DFT results

Measurements on SiSe2 (Ibam) find a formation enthalpy of -180 kJ/mol (298 K, thermochemical tables). SCAN gives SiSe₂ (P4₁2₁2) (remark: doubtful: it includes the strain energy of another functional's geometry) an energy of formation of -0.10 eV per atom.
PET-OMAD-S (machine-learned potential) predicts that WRuSi₂ (P6̄m2) has an energy of formation of -0.32 eV per atom.
PET-MAD-S 1.6 (machine-learned potential) predicts that CdHg₂Zn₂S₅ (R3m) has an energy of formation of -0.63 eV per atom.
r²SCAN+D3(BJ)-ATM gives Na₂LiInBr₂Cl₄ (P1) an energy of formation of -1.79 eV per atom.
GAM gives YNi4Ga (Cmmm) an energy of formation of -0.40 eV per atom.
DFT (PBEsol) predicts that LaZnGa (Imm2) has an energy of formation of -0.55 eV per atom.
PET-OMAD-S (machine-learned potential) predicts that Zr2HfN (P63/mmc) has an energy of formation of -1.00 eV per atom.
mBEEF predicts that HfIrRhNi (Pmmm) has an energy of formation of -0.74 eV per atom.